First-principles data

Within PBEsol+DMFT, VInAsF6 (P3) is found to have a max. long-lived d moment (PM state) of 2.976 μB and a max. instantaneous d moment of 3.007 μB.
CsK2AgO2 (cesium potassium silver oxide) (No. 139) was studied in PBEsol+D3 (remark: doubtful: it includes the strain energy of another functional's geometry), where its formation energy per atom equals -1.1 eV per atom.
GaAlIn2PAs3 (No. 25) was studied in SevenNet-l3i5+D3(BJ) (machine-learned potential), where its V/N equals 25 Å3/atom.
HgZnTe2 (mercury zinc telluride) (No. 122) was studied in Stillinger-Weber (force field), where its V/N equals 31 Å3/atom.
Within LDA (VWN), L10 MnPd (No. 123) (uniaxial strain ∥ [110]: -2.25%, transverse dimensions constant) is found to have a net magnetization of 0.0 μB/atom.
intermetallic PtNiCu2 (No. 119) was studied in DFT-PBEsol, where its minimum optical phonon frequency ω_min at the Γ point (imaginary modes negative) equals 144.0 cm^-1, its phonon-limited in-plane resistivity ρab at 300 K equals 8.880 μΩ-cm, its phonon contribution to the c-axis resistivity at 300 K equals 13.77 μΩ-cm, its e-ph coupling constant equals 0.101 and its electronic mean free path at T = 300 K equals 14.77 nm.
Within rev-vdW-DF2, Ca3GeS4 (No. 25) is found to have a calculated direct band gap of 1.243 eV.
Ir2SOCl2 (No. 6) was studied in HSE06+D3, where its density equals 7.898 g/cm3, its average distance from each atom to its closest neighbor equals 2.213 Å, its mean separation ⟨d⟩ between sulfur and its 3 closest neighbors equals 2.310 Å and its mean separation ⟨d⟩ between oxygen and its 3 closest neighbors equals 2.087 Å.
Within vdW-DF-cx, Zn3SiGe2P6 (No. 5) is found to have an electron effective mass of 0.18 mₑ.
Within DFT (r2SCAN), intermetallic FeNi5 (No. 189) is found to have a density of 9.017 g/cm3, an average distance from each atom to its closest neighbor of 2.463 Å, a lattice parameter a of 4.297 Å, a c lattice constant of 4.022 Å and an avg. NN distance at the Fe site (12 neighbors) of 2.483 Å.
Within DFT-PBEsol, GaScO3 (R3c) is found to have a minimum optical phonon frequency ω_min at the Γ point (imaginary modes negative) of 169.6 cm^-1, an average lattice thermal conductivity at 300 K of 9.410 W m⁻¹ K⁻¹, a lattice contribution to the thermal conductivity normal to the c axis at 300 K of 9.309 W m⁻¹ K⁻¹, a c-axis κ_lat at 300 K of 9.613 W m⁻¹ K⁻¹ and a direction-averaged lattice contribution to the thermal conductivity at 300 K with every element isotopically pure of 9.441 W m⁻¹ K⁻¹.
Within DFT (r2SCAN), Cu2SiSe2Te (No. 44) is found to have an electron effective mass of 0.26 mₑ.
Within DFT-PBEsol, nickel monosilicide (No. 59) is found to have a minimum optical phonon frequency ω_min at the Γ point (imaginary modes negative) of 160.3 cm^-1, an e-ph coupling constant of 0.142 and an electronic mean free path at T = 300 K of 20.59 nm.
Within DFT (r2SCAN), Y2CrN (yttrium chromium nitride) (No. 166) (+1.5% (0001) biaxial strain) is found to have a lattice parameter a of 3.501 Å, a c lattice constant of 23.64 Å, a density of 4.839 g/cm3, an average distance from each atom to its closest neighbor of 2.645 Å, a shortest center-to-vertex distance in the Cr coordination polyhedron of 3.282 Å and a maximum first-shell bond length around chromium of 3.501 Å.
Within MACE-MPA-0 (machine-learned potential), Pd3CuAu2In6 (R-3) is found to have a formation energy per atom of -0.3 eV per atom.
Within hybrid DFT (HSE06), GdCuO2 (P63/mmc) (-1% biaxial strain in the (0001) plane) is found to have a net magnetization of 1.8 μB/atom.
Within DFT-PBEsol, intermetallic CuAu2In (No. 123) is found to have an incompressibility of 137 GPa.
Within hybrid DFT (HSE06), Zr2N2Se (No. 194) (-0.5% (0001) biaxial strain) is found to have a V/N of 15 Å3/atom.
Within PET-MAD-S 1.6 (machine-learned potential), RbY2TlSe4 (P-6m2) is found to have a minimum optical phonon frequency ω_min at the Γ point (imaginary modes negative) of 35.37 cm^-1.
Within DFT (LDA), VGa (Cmcm) (+1.5% biaxial strain in the (001) plane) is found to have an electronic density of states near the Fermi level (within about 0.2 eV) of 0.632 states/eV per atom, an average electron speed at the Fermi level of 2.667 10⁵ m/s, a strain-induced change in total energy of 4.292 meV/atom and a ⟨σ∥⟩ (tension positive) of 3.017 GPa.
Within hybrid DFT (HSE06), EuLiSF (No. 129) is found to have a formation energy per atom of -2.6 eV per atom.
Within rVV10, dry ice (carbon dioxide) (remark: doubtful: two programs disagree under rVV10) is found to have a V/N of 14 Å3/atom. When it is measured, the volume is 14.82 Å³/atom (150 K, diffraction).
Within PET-OMat-S+D3(BJ) (machine-learned potential), beta-GaS (P63/mmc) is found to have a minimum optical phonon frequency ω_min at the Γ point (imaginary modes negative) of 26.02 cm^-1, an average lattice thermal conductivity at 300 K of 21.41 W m⁻¹ K⁻¹, a lattice contribution to the thermal conductivity normal to the c axis at 300 K of 31.10 W m⁻¹ K⁻¹, a c-axis κ_lat at 300 K of 2.015 W m⁻¹ K⁻¹ and a direction-averaged lattice contribution to the thermal conductivity at 300 K with every element isotopically pure of 22.75 W m⁻¹ K⁻¹. Experiment gives it a thermal conductivity of 10 W/(m K) (single crystal, in the basal plane, 295 K, steady-state heat flow).
MgGeZn2O4 (No. 25) (at the lattice parameters of MgSnZn2O4) was studied in r²SCAN+rVV10, where its calculated direct band gap equals 2.570 eV.
Within DFT-PBEsol, intermetallic Nb2Mo3 (No. 69) (remark: doubtful: it relaxed to a cell whose proportions differ from the given one's by over 8%) is found to have a V/N of 16 Å3/atom.
MnZnSe2 (manganese zinc selenide) (No. 166) was studied in hybrid DFT (HSE06) (remark: not the ground state), where its maximum local spin moment equals 4.629 μB.
Within MS-PBEl, MgZrN2 (magnesium zirconium nitride) (No. 141) is found to have a V/N of 12 Å3/atom.
intermetallic CdYAl (No. 194) was studied in DFT-PBEsol, where its incompressibility equals 72 GPa.
RbKMg2P2 (rubidium potassium magnesium phosphide) (No. 99) was studied in DD-RSH-CAM, where its calculated bandgap energy equals 2.6 eV.
Within HISS, HfTa2Mo3C6 (hafnium tantalum molybdenum carbide) (No. 123) is found to have a V/N of 11 Å3/atom.
Within DFT-PBEsol, NaLiAl2O4 (sodium lithium aluminum oxide) (No. 166) (superlattice with a 1 + 1 repeat) is found to have a V/N of 9 Å3/atom.
GaAlAs2 (gallium aluminum arsenide) (No. 166) was studied in DFT (r2SCAN), where its minimum optical phonon frequency ω_min at the Γ point (imaginary modes negative) equals 79.66 cm^-1.